r2SCAN+D3(BJ) gives rhombohedral Se [R3̄m] (at 2 GPa) a cell volume per atom of 24.5 Å³/atom. In the lab, Se (P21/c) at ambient pressure shows a volume of 30.28 Å³/atom (diffraction).
DFT-PBEsol predicts that rhombohedral Hf₂Mn₃Ga [R3̄m] (at 10 GPa) has a DOS within ~0.2 eV of EF of 0.909 states/eV per atom.
PBEsol+SOC gives body-centered cubic Mo a computed energy gap of 0.00 eV. Measurements on it find a band gap of 0 eV (a metal, no gap).
PET-OMat-S (machine-learned potential) predicts that monoclinic Zr₃Pd₂Ni₂Bi₂P₂ [Pm] has a K0 of 107 GPa.
DFT-PBEsol gives orthorhombic Y₂Nb₃FeGe₄ [C222] a DOS within ~0.2 eV of EF of 0.533 states/eV per atom, a spin polarization near the Fermi level of 27.19 % and a highest spin moment of any atom of 2.148 μ_B.
PET-OMat-S (machine-learned potential) predicts that monoclinic PdCo₆ [C2/m] has a lowest zone-center optical phonon frequency (negative if imaginary) of 108.5 cm⁻¹.
WC gives TiSSe [I212121] (+1% uniaxial strain along [010]) a directionally averaged hole effective mass (harmonic mean) of 0.773 mₑ.
DFT-r2SCAN predicts that Mg2HfPO6 [R3] has a volumetric mass density of 5.156 g/cm³, an average nearest-neighbour interatomic distance of 1.804 Å, a cell parameter a of 5.159 Å, a c-axis length of 14.84 Å and an average distance from the P site to its 6 nearest neighbors of 2.116 Å.